Simulation summary

Compound  Symmetry  Theory  Formation energy from the elements [eV/atom]  observed
PdTe2  P-3m1  r2SCANh  -0.35  formation enthalpy = -75.75 kJ/mol (298.15 K, solution calorimetry)
TlAsS2  P21/c  rVV10  -0.30  -
wurtzite AlN  P63mc  r2SCAN-L  -1.55  formation enthalpy = -318 kJ/mol (hexagonal, 298.15 K)
MoOCl₂  C2/m, No. 12  PBEsol  -1.42  formation enthalpy = -126 kcal/mol (298 K)
MnP-type NiSi  -  LAK  -0.31  formation enthalpy = -20.6 kcal/mol (298 K)
hexagonal YMnO₃  P6₃cm, No. 185  r2SCAN+U  -3.05  -
FeSi-type CrSi  -  optB88-vdW  -0.16  formation enthalpy = -13.1 kcal/mol (298 K)
NaI  Fm-3m, No. 225  r2SCAN+rVV10, corrected for spin-orbit coupling  -1.46  formation enthalpy = -287.9 kJ/mol (rock salt (B1), 298 K)
ilmenite-type MnTiO₃  -  PET-OMATPES (a learned potential that was trained on r2SCAN), at its own relaxed structure and not DFT's  -2.83  formation enthalpy = -1359 kJ/mol (298 K, Kubaschewski's thermochemical tables)
Ta4AlC3  P63/mmc  optB88-vdW  -0.55  -
AlB2-type VB2  P6/mmm  RPBE  -0.72  formation enthalpy = -203.67 kJ/mol (298 K)
LiMgPO4  Pnma  PBE+D3  -2.62  -